| compound | symmetry | system | theory | remark | top optical phonon [cm⁻¹] | measured |
|---|---|---|---|---|---|---|
| rhombohedral GeSe<sub>2</sub> | R-3m | at the lattice parameters of PtSe<sub>2</sub> | rVV10 | without LO-TO splitting | 240 | - |
| trigonal GaBP<sub>2</sub> | P3m1 | - | HSE06 hybrid DFT | without LO-TO splitting | 759 | - |
| tetragonal Al<sub>3</sub>NAs<sub>2</sub> | I-4m2 | P = 8 GPa | DFT (PBEsol) | without LO-TO splitting | 559 | - |
| trigonal ordered Cd<sub>0.5</sub>Zn<sub>0.5</sub>S<sub>0.75</sub>Te<sub>0.25</sub> | P3m1 | - | DFT (PBEsol) | without LO-TO splitting | 320 | - |
| rhombohedral ordered GaP<sub>0.5</sub>Sb<sub>0.5</sub> | R3m | (0001)-plane biaxial strain: -2.4% | MACE-MPA-0 (machine-learned potential) | without LO-TO splitting | 359 | - |
| tetragonal Pt<sub>2</sub>IrSi<sub>3</sub> | P4/mmm | - | DFT (PBEsol) | without LO-TO splitting | 325 | - |
| tetragonal Ga<sub>4</sub>CO<sub>4</sub> | I-4 | - | HSE06 hybrid DFT | without LO-TO splitting | 783 | - |
| InSb | Cmcm | +3.6% biaxial strain in the (010) plane, other dimensions held | DFT (PBEsol) | without LO-TO splitting | 142 | unstrained InSb (zincblende, F-43m): highest zone-centre phonon 179.6 cm⁻¹ (300 K, polarized micro-Raman) |
| rock-salt InN | Fm-3m | +1.5% uniaxial strain along [110] | HSE06 hybrid DFT | without LO-TO splitting | 309 | InN (F-43m): highest zone-centre phonon 457 cm⁻¹ (film, Raman scattering) |
| HfZr2S2Se4 | P3m1 | -1.5% biaxial strain in the (0001) plane | r²SCAN+D3(BJ) | without LO-TO splitting | 334 | - |
| hexagonal Ti<sub>3</sub>Ir<sub>2</sub>NiAl<sub>3</sub> | P-62m | (0001)-plane biaxial strain: +3% | r2SCAN meta-GGA | without LO-TO splitting | 346 | - |
| L12 CrNi<sub>3</sub> | - | +2% axial strain in the [001] direction | SevenNet-l3i5 (machine-learned potential) | without LO-TO splitting | 283 | - |
| KTlO2 | P-3m1 | - | r2SCAN meta-GGA | without LO-TO splitting | 427 | - |
| RbLaS2 | R3m | - | r2SCAN meta-GGA | without LO-TO splitting | 245 | - |
| Mo2RhIr | Pmmm | - | PET-MAD-S 1.6 (machine-learned potential) | without LO-TO splitting | 210 | - |
| ZnHOF | R3m | started as Cm | SOGGA11 | without LO-TO splitting | 3840 | - |
| monoclinic Ge<sub>4</sub>Sn<sub>2</sub>S<sub>4</sub>TeSe | Cm | - | PET-MAD-S 1.6 (machine-learned potential) | doubtful: it relaxed to a cell whose proportions differ from the given one's by over 8%; without LO-TO splitting | 269 | - |
| Ca2ZnNi2 | Immm | on the lattice of Ca2MgNi2 | HSE06 hybrid DFT | without LO-TO splitting | 206 | - |
| trigonal ordered Mg<sub>0.25</sub>Hg<sub>0.125</sub>Zn<sub>0.625</sub>Se | P3m1 | +3% axial strain in the [11-20] direction | DFT (PBEsol) | without LO-TO splitting | 326 | - |
| Rb3K3TeS2Se3 | R3 | +1.5% uniaxial strain along [1-100] | r2SCAN meta-GGA | without LO-TO splitting | 359 | - |
| cubic HfNbV<sub>4</sub> | F-43m | - | DFT (PBEsol) | without LO-TO splitting | 318 | - |
| monoclinic Ba<sub>2</sub>SrP<sub>2</sub>O<sub>6</sub> | C2/m | - | r2SCAN meta-GGA | without LO-TO splitting | 911 | - |
| cubic InZnF<sub>3</sub> | Pm-3m | - | PET-MAD-S 1.6 (machine-learned potential) | without LO-TO splitting | 359 | - |
| tetragonal Ba<sub>3</sub>STe<sub>2</sub> | I4/mmm | - | r2SCAN meta-GGA | without LO-TO splitting | 182 | - |
| solid hydrogen peroxide (HO) | P4<sub>1</sub>2<sub>1</sub>2 | (110)-plane biaxial strain: +2.4% | HSE06+D3 | without LO-TO splitting | 3446 | - |
| cubic AlVO<sub>4</sub> | F-43m | - | r2SCAN meta-GGA | without LO-TO splitting | 1055 | - |
| cubic Zr<sub>4</sub>N | Pm-3m | - | r2SCAN meta-GGA | without LO-TO splitting | 464 | - |
| Pd4PtAg4 | I4/mmm | +1% uniaxial strain along [001] | r2SCAN meta-GGA | without LO-TO splitting | 176 | - |
| trigonal RbLiCdF<sub>6</sub> | P312 | - | HSE03 | without LO-TO splitting | 450 | - |
| monoclinic ordered Al<sub>0.5</sub>In<sub>0.5</sub>SiS<sub>3</sub> | Cm | +2.4% axial strain in the [100] direction | MACE-MPA-0+D3(BJ) (machine-learned potential) | without LO-TO splitting | 503 | - |
| hexagonal GeSb<sub>4</sub>Te<sub>7</sub> | P-3m1 | +0.8% axial strain in the [1-100] direction | DFT-LDA | without LO-TO splitting | 171 | - |
| orthorhombic ZrO<sub>2</sub> | Pnma | - | r2SCAN meta-GGA | without LO-TO splitting | 689 | ZrO2 (monoclinic, P21/c): highest zone-centre phonon 753 cm⁻¹ (powder, Raman spectroscopy) |